First-principles data

Calculations on a sheet of WSeTe (both in-plane lattice constants changed by -1.2%) with HSE06@PBE yield a valence band maximum below the vacuum level of 4.9 eV. With GGA-PBEsol, we obtain for rhombohedral SrTiO₃ (R3m, #160) (remark: doubtful) a me* of 0.60 m_e. Measurements on SrTiO3 (Pm-3m) find an electron mass of 1.8 mₑ (roughly, a density-of-states mass, at light doping, below 9 K, from the electronic specific heat, on Nb-doped single crystals). Calculations on a sheet of HfSe2 with GGA-PBE yield a valence band maximum below the vacuum level of 5.6 eV. Calculations on tetragonal S₂MoO₉ (P4/mmm, #123) with PET-MAD-S 1.6 (machine-learned potential) yield a frequency of the lowest Γ-point optical mode (negative values denote imaginary frequencies) of -593.0 1/cm.